Crystal & Symmetry & experiment & Functional & Formation energy per atom [eV per atom] \\
\hline
Co2Ge3SbO12 & P21, #4 & - & r2SCAN+U & -1.5 \\
PrPt6B2 & P6/mmm, #191 & - & r²SCAN & -0.7 \\
Co3GeSi2 & P6/mmm, #191 & - & r²SCAN & -0.3 \\
Cs2Na & P-3m1, #164 & - & r2SCAN+rVV10 & 0.1 \\
Nb2Ge & I4/mcm, #140 & - & r²SCAN & -0.4 \\
Cs2LiScAs2 & P-4m2, #115 & - & r2SCAN+rVV10 & -1.0 \\
ZrPt7 & Fm-3m, #225 & - & r²SCAN & -0.5 \\
bismuth selenoiodide (BiSeI) & P3m1, #156 & BiSeI (Pnma): formation enthalpy = -102.7 kJ/mol (powder, 298 K, EMF of concentration cells) & rev-vdW-DF2 & -0.4 \\